DFT results

Within RPBE, B2 cobalt monoaluminide is found to have a bulk elastic modulus of 170 GPa. Measurements on CoAl (Pm-3m) find a bulk modulus of 162 GPa.

Within vdW-DF3-opt2, Magnéli phase tetravanadium heptoxide is found to have a V/N of 10 Å^3/atom. Experiment gives it a volume of 9.82 Å³/atom (diffraction).

Within LAK, zircon-type gadolinium orthovanadate is found to have a V/N of 14 Å^3/atom. Measurements on it find a volume of 13.86 Å³/atom (293 K, diffraction).

B1 cerium monosulfide was studied in GGA-PBE, where its V/N equals 23 Å^3/atom. Experimentally, it has a volume of 24.11 Å³/atom (diffraction).